DFT results

formula & space group & case & measured & theory & IP [eV] \\
\hline
cadmium selenide (001) surface & P4/nmm, no. 129 & - & CdSe (phase not stated): ionisation energy 6.62 eV (photothreshold) & r2SCAN+rVV10 & 6.33 \\
rhombohedral antimony triselenide (0001) surface & - & - & Sb2Se3 (orthorhombic, Pbnm setting, Pnma): ionisation energy 5.13 eV ((100) face, XPS valence band edge and secondary electron cut-off) & r2SCAN+rVV10 & 5.43 \\
Ta8CuAg3F48 (100) surface & P-1, no. 2 & - & - & r2SCAN+D4 & 8.58 \\
InCdAgS3 (010) surface & Cc, no. 9 & - & - & r2SCAN+rVV10 & 5.97 \\
zinc-blende BeS & F-43m & (110) surface & - & r²SCAN & 6.74 \\
ZnSb2O6 & P42/mnm & (110) surface & - & r²SCAN & 7.60 \\
defect chalcopyrite cadmium indium selenide (100) surface & - & - & - & r2SCAN+rVV10 & 6.13 \\
GdLi3S3 (0001) surface & P-31m, no. 162 & - & - & r²SCAN & 4.95 \\
sodium ditungstate (010) surface & Cmc21, no. 36 & - & - & r²SCAN & 6.69 \\
CaSb2S2F4 (116) surface & I4/mmm, no. 139 & - & - & r²SCAN & 5.01 \\
ScAgBa2O4 (110) surface & P4/mmm, no. 123 & - & - & r²SCAN & 4.91 \\
sodium plumbite (011) surface & P-1, no. 2 & - & - & r2SCAN+rVV10 & 4.25 \\
YSbSe3 (001) surface & P21/m, no. 11 & - & - & r2SCAN+rVV10 & 5.83 \\
Ca3Al2O6 & I4/mmm & (001) surface & - & r²SCAN & 4.42 \\
monoclinic sodium nickelate (10-1) surface & - & - & - & r²SCAN & 4.38 \\
BeAg2GeS4 (110) surface & I-42m, no. 121 & - & - & r²SCAN & 6.10 \\